Calculated properties

C34H44 (space group P-1, triclinic), at 4.5 GPa
functional: r²SCAN+rVV10
computed min. direct gap: 1.261 eV

SZn (space group P63mc, hexagonal), +2.4% uniaxial strain along [11-20]
functional: Stillinger-Weber (force field)
volume: 19.9 Å³/atom
experiment: unstrained SZn (8-layer polytype, P63mc): volume = 19.71 Å³/atom (diffraction)

Cl3Ge (space group R-3, rhombohedral), at 4 GPa
functional: G0W0+BSE
median photon energy of the optical transitions: 10.81 eV

Mg3MoN4 (space group Pmn21), +0.75% biaxial strain in the (010) plane
functional: BLYP
computed band gap: 3.11 eV

Hf2Si (space group P-62m, hexagonal)
functional: DFT-HSE06
electronic density of states near the Fermi level (within about 0.2 eV): 0.292 states/eV per atom
G_VRH: 95.12 GPa
E_Hill: 234.4 GPa
energy relative to the I4/mcm phase: 81.29 meV per atom
Hill-averaged Poisson ratio: 0.232
vL (polycrystal): 4.926 km s⁻¹

HfAuMn (space group I4mm)
functional: TM
remark: not the ground state; doubtful: it includes the strain energy of another functional's geometry
formation energy per atom: -0.23 eV/atom

FeNi2O6Ta (space group R3, rhombohedral)
functional: OFR2
computed band gap: 0.88 eV

cubic CdS (space group F-43m, cubic), +2% uniaxial strain along [110]
functional: optB88-vdW
computed min. direct gap: 0.822 eV
experiment: unstrained CdS (sphalerite, F-43m): band gap = 2.42 eV (298 K)

Lu2Al3P3S3 (space group Pmm2)
functional: DFT-r2SCAN
calculated density: 3.762 g/cm^3
mean nearest-neighbour distance: 2.366 Å
a: 3.991 Å
unit-cell edge length b: 12.50 Å
cell length c: 5.485 Å
mean distance between the lutetium site and the 4 closest atoms: 2.569 Å

B2 MnPd (space group Pm-3m), -2.4% biaxial strain in the (001) plane
functional: WC
remark: not the ground state; doubtful
E_strained − E_unstrained: -2.842 meV per atom

V2MoGe (space group Ama2)
functional: SevenNet-0 (machine-learned potential)
compression modulus: 197 GPa

HfS3 (space group P21/m), +1.5% uniaxial strain along [100]
functional: r²SCAN+D3(BJ)
volume: 20.4 Å³/atom

Pt2NiSn (space group P4/mmm)
functional: GAM
Debye temperature derived from elastic moduli: 321.2 K

In6P4AsSb (space group P3m1)
functional: DFT-r2SCAN
a: 4.262 Å
cell length c: 21.11 Å
calculated density: 5.047 g/cm^3
mean nearest-neighbour distance: 2.596 Å
minimum first-shell coordination distance d_min of In: 2.566 Å
longest In–X distance (X = first-shell neighbor): 2.834 Å

AlCoGa (space group P42/mmc, tetragonal)
functional: DFT-r2SCAN
computed band gap: 0.00 eV

Sc4Ru3Pd (space group P4/mmm)
functional: DFT-PBEsol
electronic density of states near the Fermi level (within about 0.4 eV): 0.606 states/eV per atom

ordered Mg0.25Zn0.75CN2 (space group R-3m, rhombohedral)
functional: DFT-HSE06
elastic constant C33: 401.6 GPa
elastic constant C44: 11.28 GPa
Hill-averaged Poisson ratio: 0.367

AgCs2F6Rh (space group Fm-3m, cubic)
functional: WC
volume: 16.6 Å³/atom

CoPdPtTe6 (space group P312, trigonal)
functional: MACE-MPA-0 (machine-learned potential)
compression modulus: 49 GPa

L21 Co2MnSb
functional: optB86b-vdW+SOC
electronic density of states near the Fermi level (within about 0.2 eV): 0.712 states/eV per atom
largest on-site spin moment: 3.394 Bohr magnetons
maximum absolute local orbital moment: 0.049 Bohr magnetons

AgIn2LiSe4 (space group I-4, tetragonal)
functional: TASK
me*: 0.23 m_e

CoPdSi4 (space group P4/mmm, tetragonal)
functional: WC
electronic density of states near the Fermi level (within about 0.2 eV): 0.218 states/eV per atom

HfSi5N8 (space group I-4), +3% biaxial strain in the (001) plane, other dimensions held
functional: DFT-HSE06
computed band gap: 4.47 eV

Al2OTe2 (space group Imm2)
functional: DFT-r2SCAN
compression modulus: 20 GPa

CaO4Y2 (space group Fd-3m, cubic), on the lattice of CaLa2O4
functional: DFT-PBEsol
mean nearest-neighbour distance: 2.379 Å
mean distance between the yttrium site and the 6 closest atoms: 2.365 Å

N (space group P42/mnm, tetragonal)
functional: rVV10
computed min. direct gap: 6.907 eV
experiment: N2 (Pa-3): optical gap = 8.5 eV (film, 6 K, VUV absorption)

Cr2GaTa (space group P4/mmm, tetragonal)
functional: PET-OMat-S (machine-learned potential)
formation energy per atom: 0.00 eV/atom

GaNaO8W2 (space group P-3m1, trigonal)
functional: MS0
lowest photon energy hν with α ≥ 10 μm⁻¹: 5.102 eV
reflectance at 589 nm: 10.83 %
real part of the complex refractive index at 589 nm: 1.981
imaginary refractive index (589 nm): 0.000
real part of the complex refractive index at 193 nm: 1.962
imaginary refractive index (193 nm): 1.052

LaMnSiN (space group P4/nmm), -3.6% uniaxial strain along [001]
functional: rVV10+SOC
magnetic moment per atom: 0.28 μ_B/atom

Co3Ni (space group P4/mmm, tetragonal)
functional: DFT-PBEsol
softest optical mode frequency at q = 0 (negative if unstable): 160.1 cm-1

ZrPt6Ag (space group P4/mmm)
functional: DFT-PBEsol
softest optical mode frequency at q = 0 (negative if unstable): 85.08 cm-1

Pb7SSe5Te (space group R3m, rhombohedral)
functional: vdW-DF2
computed band gap: 0.60 eV